LaIrCoO6 (P312) by CHGNet 0.3.0 (machine-learned potential) → B_0 83 GPa
triclinic Nb3VO10 (P1, triclinic) by HSE06 (remark: doubtful: it includes the strain energy of another functional's geometry) → mixing enthalpy with respect to C2/c Nb2O5 and C2/c V2O5 10.72 meV atom⁻¹
CaAuSb (P63mc) by r2SCAN → near-Fermi-level density of states (DOS, window half-width ≈ 0.2 eV) 0.053 states/eV per atom, G_H 29.08 GPa, Hill-averaged Young's modulus 73.09 GPa, elastic modulus C11 139.0 GPa, elastic modulus C12 73.15 GPa, elastic modulus C13 22.27 GPa
Si6CGe5 (Pm), neutral Si vacancy (site 2 of 6), 24-atom cell, from the pure elements by MACE-MPA-0 (machine-learned potential) → E_f 1.82 eV
La4Ir4ZnPd3 (P2/m) by r2SCAN → near-Fermi-level density of states (DOS, window half-width ≈ 0.4 eV) 0.598 states/eV per atom, G_H 40.19 GPa, Hill-averaged Young's modulus 110.1 GPa, mixing enthalpy with respect to Imma LaIrPd and Imma LaIrZn -25.49 meV atom⁻¹, Voigt-Reuss-Hill Poisson ratio ν_VRH 0.369, longitudinal wave velocity of the polycrystalline aggregate 3.975 km s⁻¹
cubic Sc3MnS4 (Pm-3m, cubic) by HSE06 → magnetic moment 0.44 μ_B/atom
BaTiO3 (C2/m), (001) surface, 12.1 Å film by PBEsol → calculated band gap 3.36 eV; vs measured: bulk BaTiO3 (tetragonal, P4mm): band gap = 3.2 eV (approximate)
Mo2RuSe4 (P-1), Nb substituting for Mo (site 1 of 2), 1 in 8 by PBEsol → calculated largest E_g near the Fermi energy 0.303 eV, calculated electronic gap between occupied and empty levels 0.000 eV; vs measured: undoped Mo2RuSe4 (Chevrel phase, R-3): band gap = 1.3 eV
tetragonal ordered In0.375Ga0.625Sb (P-4m2, tetragonal), neutral indium vacancy (site 1 of 2), 32-atom supercell by PBEsol → calculated electronic gap between occupied and empty levels 0.000 eV
orthorhombic RbLi2F3 (Immm, orthorhombic), (100) slab, t_film = 9.6 Å by r2SCAN → calculated E_g (direct) 6.737 eV
tetragonal SrCaGe (P4/nmm, tetragonal), (100) slab, t_film = 12.2 Å by LAK → IP 2.96 eV
MnFe2Si (Fm-3m), Zn substituting for Mn, 1 in 8 by r2SCAN (remark: doubtful) → near-Fermi-level density of states (DOS, window half-width ≈ 0.4 eV) 0.551 states/eV per atom, spin polarization near the Fermi level 69.57 %, net spin magnetisation per cell 19.01 μB, largest single-site spin moment (m_max) 2.947 μB
Ge4P5N3 (R3) by r2SCAN (remark: doubtful) → average N nearest-neighbor distance 1.700 Å, average P nearest-neighbor distance 1.853 Å
β-Ti3Au, zinc dopant on a titanium site, site fraction 1/24 by LDA (remark: doubtful: the average over energy may be far from the value at the Fermi level itself, and can even change the other way) → near-Fermi-level density of states (DOS, window half-width ≈ 0.4 eV) 1.134 states/eV per atom
tetragonal NiCuAl2 (P4/mmm, tetragonal), (110) slab, t_film = 8.2 Å by HSE06 → near-Fermi-level density of states (DOS, window half-width ≈ 0.2 eV) 0.258 states/eV per atom
CuAuSn (I4/mmm), (100) surface, 8.2 Å film by HSE03 (remark: doubtful: it includes the strain energy of another functional's geometry) → surface formation energy 0.81 J m⁻²
monoclinic RbGeH3 (P21/m, monoclinic) by r2SCAN → Debye temperature derived from elastic moduli 196.0 K
Ba2Sb2AsP3 (P1) by HSE06 → near-Fermi-level density of states (DOS, window half-width ≈ 0.4 eV) 0.035 states/eV per atom
monoclinic Ga5Al2Sb7 (Cm, monoclinic), tin dopant on a gallium site (site 5 of 5), site fraction 1/15 by PBEsol → length of lattice vector a 7.560 Å, b lattice parameter 4.374 Å, c-axis lattice parameter 24.86 Å, average of the 4 shortest interatomic distances from the doping site 2.835 Å, volumetric strain based on volume per atom 1.826 %
spinel Ni2GeO4, tin dopant on a nickel site, 25% Sn doping by r2SCAN → length of lattice vector a 8.491 Å, average of the 6 shortest interatomic distances from the doping site 2.112 Å, volumetric strain based on volume per atom 10.12 %
monoclinic ordered Cu2Cd0.5Hg0.5SiO4 (Pm, monoclinic) by r2SCAN → formation enthalpy -1.45 eV per atom
tetragonal RhCoNiAl (I-4m2, tetragonal), neutral nickel vacancy, 32-atom supercell by PBEsol+DMFT → largest persistent d-electron local moment in the paramagnet 1.154 μB, largest instantaneous d-shell magnetic moment 1.683 μB
tetragonal ordered Zn2S0.5Se0.5Po (I-42m, tetragonal) by PET-MAD-S 1.6 (machine-learned potential) → B_0 52 GPa
monoclinic ordered Ge0.875Si0.125 (Pm, monoclinic) by SG4 → calculated electronic gap between occupied and empty levels 0.000 eV
tetragonal Ca3Mg4 (I4/mmm, tetragonal) by r2SCAN → calculated band gap 0.00 eV
hexagonal Y10In3Te3 (P-62m, hexagonal), sulfur dopant on a tellurium site, site fraction 1/6 by LDA → near-Fermi-level density of states (DOS, window half-width ≈ 0.4 eV) 0.814 states/eV per atom
tetragonal La2Pd5Zn2 (P4/mmm, tetragonal) by r2SCAN → length of lattice vector a 4.264 Å, c-axis lattice parameter 9.348 Å
CaYPt2, thin (110)-oriented layer, around 10 Å in thickness, indices relative to the ordered structure's axes, outermost Ca exchanged for Sc by r2SCAN → near-Fermi-level density of states (DOS, window half-width ≈ 0.2 eV) 0.528 states/eV per atom
IrB2 (Pmmn), (001) surface, 8.0 Å film by HSE12s → calculated band gap 0.00 eV
tetragonal Ti2TaGe2 (P4/mbm, tetragonal) by SCAN+rVV10 (remark: doubtful: it includes the strain energy of another functional's geometry) → formation enthalpy -0.70 eV per atom
rhombohedral LaNiCu2 (R3m, rhombohedral) by r2SCAN → length of lattice vector a 4.150 Å, c-axis lattice parameter 14.43 Å
CuSiO3 (Pmma), Li substituting for Si, 12.5% Li by PBE0 (remark: not the ground state) → calculated largest E_g near the Fermi energy 1.816 eV, calculated electronic gap between occupied and empty levels 1.270 eV, net spin magnetisation per cell 7 μB, largest single-site spin moment (m_max) 0.785 μB; vs measured: undoped CuSiO3 (dehydrated dioptase, R-3): band gap = 3.52 eV (powder, 300 K, UV-VIS reflectance)